Calculated properties

Formula & Space group & Case & Method & Calculated band gap [eV] & experimental value \\
\hline
monoclinic ordered MoSe$_{0.25}$Te$_{1.75}$ & Pm & - & HSE06@PBE & 1.08 & - \\
Sc2BiAlO6 & R3 & - & PBE0 & 4.37 & - \\
hcp Zn & - & - & WC+SOC & 0.00 & band gap 0 eV (a metal, no gap) \\
orthorhombic Cs$_2$PtH$_3$F$_3$ & Fmm2 & - & PBE0 & 4.68 & - \\
MgLiP & P-62m & - & HSEsol & 0.87 & MgLiP (F-43m): band gap 2.43 eV (optical) \\
tetragonal ordered Ba$_{0.5}$Sr$_{0.5}$TiO$_3$ & I4mm & - & PBEsol0 & 3.97 & Ba0.5Sr0.5TiO3 (alloy, Pm-3m): optical gap 3.2 eV (film, spin-coated at 8000 rpm on Si(100), annealed 850 C, reflectance Tauc plot) \\
monoclinic InGaS$_3$ & C2/m & +2% biaxial strain in the (100) plane, other dimensions held & GLLB-SC & 1.49 & unstrained InGaS3 (P61): band gap 2.73 eV (imaging spectroscopic ellipsometry) \\
orthorhombic Ba$_2$ScTaO$_6$ & Amm2 & - & AM05 & 1.58 & Ba2ScTaO6 (Fm-3m): band gap 4.66 eV (powder, diffuse reflectance) \\
tetragonal ordered In$_{0.5}$Al$_{0.5}$P & P$\bar{4}$m2 & - & MS2 & 1.86 & In0.5Al0.5P (alloy, F-43m): smallest direct gap 2.61 eV (film, 6e+17 carriers per cm³, p-type cladding layer in laser structure, photoreflectance) \\
TaSi3C4 & P3m1 & - & SCAN & 0.00 & - \\
WZ InP & - & - & PBE0@PBE & 2.02 & InP (P63mc): band gap 1.42 eV (nanostructure, 300 K, photoluminescence) \\
orthorhombic Ti$_2$N$_2$O & Cmc2$_1$ & -2% biaxial strain in the (100) plane & WC & 2.16 & - \\